With DFT-PBEsol, we obtain for TiCoAl$_{2}$ in Fm$\bar{3}$m (constrained to the FeCoAl$_{2}$ lattice) a density of states within about 0.2 eV of the Fermi energy of 0.995 states/eV per atom, an average v$_{F}$ of 1.726 10⁵ m/s, a spin polarization around the Fermi energy of 82.80 % and a highest spin moment of any atom of 0.667 Bohr magnetons.

When PtSi (Pnma) is measured, the volume is 14.95 Å³/atom (diffraction). With PET-MAD-S 1.6 (machine-learned potential), we obtain for PtSi in Fm$\bar{3}$m a mean atomic volume of 15.8 Å3/atom.

With DFT-PBEsol, we obtain for GeSi$_{9}$ in I$\bar{4}$ (-2.4% (001) biaxial strain) a lattice parameter a of 8.415 Å, a cell parameter along the c axis of 5.555 Å, a D$_{calc}$ of 2.747 g/cc, an average nearest-neighbor distance ⟨d$_{NN}$⟩ of 2.334 Å, a d$_{min}$(Si–first shell) of 2.329 Å and a d$_{max}$ from Si to its first coordination shell of 2.373 Å.

With DFT-PBE, we obtain for NbWCN in P3m1 a formation energy per atom of -0.60 eV/atom.